Computed values

| crystal | symmetry | system | measured | method | remark | heat of formation [eV/atom] |
|---|---|---|---|---|---|---|
| Co6Ge6Lu | P6/mmm, no. 191 | - | - | PET-OMat-S (machine-learned potential) | - | -0.35 |
| PtSi5W2 | P4/mmm, no. 123 | - | - | DFT-PBEsol | - | 0.15 |
| HfPb4Ge5 | I-4 | - | - | PET-OMat-S (machine-learned potential) | - | 0.32 |
| GeO8PbSiSn | Imm2, no. 44 | - | - | DFT-PBEsol | - | -1.66 |
| HgPd2Sc | Fm-3m, no. 225 | - | - | DFT (LDA) | - | -0.71 |
| HfSi4Ti2Zr | Pmmm, no. 47 | - | - | PET-MAD-S 1.6 (machine-learned potential) | - | -0.48 |
| Cd4SSe2Te | Pm | - | - | DFT (r2SCAN) | - | -0.69 |
| L12 Ni3Pt | - | - | - | MACE-MPA-0 (machine-learned potential) | - | -0.06 |
| N5Ti4Zr | R-3m, no. 166 | - | - | PET-OMAD-S (machine-learned potential) | - | -1.94 |
| Ru5Si3 | P63/mcm, no. 193 | - | - | PET-OMat-S (machine-learned potential) | - | -0.37 |
| NbO4W | Cmmm, no. 65 | - | - | PW91 | doubtful: it includes the strain energy of another functional's geometry | -2.25 |
| Al3InO8Sn2 | Cm, no. 8 | - | - | SCAN | doubtful: it includes the strain energy of another functional's geometry | -2.40 |
| AgN4Sc2Ti | P-6m2, no. 187 | - | - | DFT (LDA) | doubtful: it includes the strain energy of another functional's geometry | -1.32 |
| As2CuNiO7 | P21, no. 4 | - | - | PBE+U | - | -1.44 |
| Mo2S2SeTe | - | sheet | - | PET-OMat-S (machine-learned potential) | - | -0.66 |
| cubic I3PbRb | - | - | - | DFT (LDA) | - | -1.21 |
| Al2GaInO6 | R3, no. 146 | - | - | DFT-PBE | doubtful: it includes the strain energy of another functional's geometry | -2.27 |
| LaLuSi2O7 | C2 | - | - | vdW-DF-cx | doubtful: it includes the strain energy of another functional's geometry | -3.28 |
| Li2Be2CS | P4mm | - | - | PBE+D3 | doubtful: it includes the strain energy of another functional's geometry | -0.52 |
| F3NiO9V5 | Cm, no. 8 | - | - | PBE+U | - | -2.49 |
| O6SiTiZn2 | P4/mmm, no. 123 | - | - | DFT-PBEsol | doubtful: it includes the strain energy of another functional's geometry | -1.92 |
| CsK2NiF5 | P4/mbm | - | - | PBE+U | - | -2.63 |
| SSeSn2Te2 | P3m1, no. 156 | - | - | r2SCAN+rVV10 | - | -0.13 |
| Al2AsB2N3 | P3m1, no. 156 | - | - | SevenNet-0 (machine-learned potential) | doubtful: it includes the strain energy of another functional's geometry | -0.22 |
| Hf2Se10Zr3 | I4/mmm, no. 139 | - | - | DFT-PBE | - | -0.99 |
| K2S6Sb2Ti | P-3, no. 147 | - | - | DFT-PBE | doubtful: it includes the strain energy of another functional's geometry | -0.88 |
| AuSbSn8 | C222, no. 21 | - | - | SevenNet-l3i5 (machine-learned potential) | - | 0.00 |
| HfN4Zr3 | P4/mmm, no. 123 | - | - | RPBE | doubtful: it includes the strain energy of another functional's geometry | -1.76 |
| CoTa2 | Fm-3m, no. 225 | - | - | SevenNet-0 (machine-learned potential) | - | 0.10 |
| Rb2CaV4O12 | I-4 | - | - | PBE+U | - | -2.54 |
| GeTe | F-43m, no. 216 | - | GeTe (R3m): formation enthalpy -49.5 kJ/mol (powder, 298 K) | r2SCAN+rVV10 | doubtful: it includes the strain energy of another functional's geometry | 0.32 |
| Bi2Sc2Se3 | R-3m, no. 166 | - | - | rev-vdW-DF2 | - | -0.56 |